Computed values

PBE predicts that YGaAl2N4 (P3m1) has a hole mass (harmonic mean over directions) of 0.885 m_e.

PW91 gives CoRh (R-3m) (+1.2% biaxial strain in the (11-20) plane) a density of states within about 0.2 eV of the Fermi level of 1.565 states/eV per atom, a mean Fermi velocity of 3.424 10⁵ m/s, a spin polarisation near the Fermi level of -27.74 %, a largest spin moment on one atom of 1.830 μB, an energy relative to the unstrained cell of 4.590 meV/atom and a mean in-plane stress, positive in tension of 4.766 GPa.

SCAN predicts that Co4GeSi3 (R3) (-2.25% biaxial strain in the (0001) plane) has an energy relative to the unstrained cell of 14.54 meV/atom and a mean in-plane stress, positive in tension of -10.60 GPa.

PBE gives YTaO4 (Cmmm) (remark: doubtful: it includes the strain energy of another functional's geometry) an energy of formation of -3.1 eV per atom. In experiments on YTaO4 (M' monoclinic, P2/c), the formation enthalpy is -2067 kJ/mol (powder, 298 K, oxide melt solution calorimetry with literature oxide enthalpies).

r2SCAN predicts that TaVC2 (P-6) (+2.4% biaxial strain in the (11-20) plane, other dimensions held) (remark: doubtful: the average over energy may be far from the value at the Fermi level itself, and can even change the other way) has a density of states within about 0.4 eV of the Fermi level of 0.472 states/eV per atom.

MS2 predicts that SnGe2SiO8 (C2/m) (+1% biaxial strain in the (001) plane, other dimensions held) has a mean electron mass of 0.24 electron masses.

r2SCAN gives AgTaO3 (silver tantalate) (Pm-3m) (-3% biaxial strain in the (001) plane, other dimensions held) an energy relative to the unstrained cell of 46.20 meV/atom and a mean in-plane stress, positive in tension of -20.78 GPa.

revPBE predicts that Sc2ZnO4 (Fd-3m) has a hole mass (harmonic mean over directions) of 0.965 m_e.

PBEsol gives HfTiSi2 (Pmc21) (-3% uniaxial strain along [010], other dimensions held) a mean distance to the nearest neighbour of 2.488 Å, a shortest distance from Ti to its first shell of neighbours of 2.587 Å and a longest distance from Ti to its first shell of neighbours of 2.754 Å.

RPBE predicts that FeMn3P4 (Pm) has a density of states within about 0.2 eV of the Fermi level of 0.581 states/eV per atom, a spin polarisation near the Fermi level of -54.09 % and a largest spin moment on one atom of 1.610 μB.

PBE predicts that PbCs2GeI6 (P4/mmm) (at 6 GPa) has a volume of 39 Å³ per atom.

MACE-MPA-0 (machine-learned potential) predicts that In5PAs2Sb2 (R3m) (+1% biaxial strain in the (0001) plane) has a volume of 32 Å³ per atom.

PBEsol gives In2CaTe4 (I-4) a mean electron mass of 0.27 electron masses.

PBE+D3(BJ) predicts that monoclinic rubidium dihydrogen phosphate (P2_1/c) (remark: doubtful: it includes the strain energy of another functional's geometry) has an energy of formation of -1.9 eV per atom. Measurements on RbH2PO4 (I-42d) find a formation enthalpy of -1569.7 kJ/mol (298 K).

PET-OMat-S (machine-learned potential) gives hcp silver (+2.4% biaxial strain in the (10-10) plane) (remark: without LO-TO splitting) a top optical phonon of 139 cm⁻¹.

LDA gives CdI2-type tin diselenide (-2.25% uniaxial strain along [1-100], other dimensions held) an energy relative to the unstrained cell of 4.777 meV/atom and a uniaxial stress, positive in tension of -2.661 GPa.

PET-MAD-S 1.6 (machine-learned potential) predicts that C15 Laves phase BaPd2 (Fd-3m) (+0.8% biaxial strain in the (001) plane) has an energy relative to the unstrained cell of 0.232 meV/atom and a mean in-plane stress, positive in tension of 0.282 GPa.

PBE gives CuAgCeGe2 (I-4m2) (+1% biaxial strain in the (001) plane) a calculated band gap of 0.0 eV.

r2SCAN gives VMo3S7Se (P3m1) a net moment of 0.1 μB per atom.

PBEsol gives C2SiN4 (Pm) a mean distance from the C site to its 4 nearest neighbours of 1.517 Å.

PBEsol gives Sn3CuAu2 (P6_3/mcm) (+2% biaxial strain in the (0001) plane) a lattice constant a of 7.513 Å, a lattice constant c of 5.333 Å, a density of 10.36 g/cm³, a mean distance to the nearest neighbour of 2.688 Å, a shortest distance from Cu to its first shell of neighbours of 2.667 Å and a longest distance from Cu to its first shell of neighbours of 2.710 Å.

r2SCAN gives AlScN2 (P4/mmm) (-1.6% biaxial strain in the (110) plane) a calculated band gap of 1.1 eV.

r2SCAN+rVV10 predicts that SnSi3O8 (C2) has a mean electron mass of 0.72 electron masses.

PBE predicts that Ba2HfS4 (I4/mmm) (-0.75% biaxial strain in the (100) plane) (remark: doubtful) has a shortest distance from Ba to its first shell of neighbours of 3.054 Å.